DFT results

formula  space group  system  functional  remark  result  lab value
Co3 Fe2 Pt3  P-4m2  -  EAM (force field)  -  incompressibility 203 GPa  -
lithium chloride  P6_3mc  -0.8% equibiaxial strain in (0001)  MACE-MPA-0 (machine-learned potential)  -  atomic volume 21.4 Å³/atom  unstrained LiCl (Fm-3m): volume 17.00 Å³/atom (diffraction)
As1 P1 Si1 Zn1  P3m1  -  PET-OMAD-S (machine-learned potential)  -  Hill-averaged shear modulus GH 39.33 GPa; E_Hill 99.45 GPa; C11 130.4 GPa; C12 56.16 GPa; C13 26.57 GPa; C33 153.3 GPa  -
Ge3Si3N8  R-3m  -  PET-OMAD-S+D3(BJ) (machine-learned potential)  -  incompressibility 270 GPa  -
Cu1 Ga1 Si1  P-43m  -  PBE  doubtful  energy relative to the ordered F-43m structure -14.21 meV/atom  -
Li2 O1 Se1 Zn1  P4/mmm  -  PBE  -  formation energy per atom -1.32 eV per atom  -
hafnium ditelluride  P-3m1  -  r2SCAN+rVV10  -  atomic volume 30.8 Å³/atom  -
Pb2HfNbO6  P4mm  at 9 GPa  r2SCAN  doubtful: it includes the strain energy of another functional's geometry  enthalpy with the P4/mmm phase taken as zero 9.92 meV/atom  -
Cd4ZnTe5  Imm2  -  r2SCAN  -  theoretical lowest direct band-gap energy E_dir 1.219 eV  Cd0.8Zn0.2Te (alloy, F-43m): optical gap 1.57 eV (300 K, transmission cut-on energy, optical transmission)
SnGe3S4  Pm  -  HSE06  doubtful  theoretical electronic band gap 0.49 eV  Ge0.75Sn0.25S (Pnma): band gap 1.4 eV (nanostructure, diffuse reflectance)
Ni3TeO6  R3  -2% biaxial strain in the (0001) plane  r2SCAN  -  atomic volume 10.1 Å³/atom  unstrained Ni3TeO6 (R3): volume 10.34 Å³/atom (diffraction)
InAl2Sb3  P3m1  +1.5% uniaxial strain along [1-100]  PBEsol  -  atomic volume 32.0 Å³/atom  -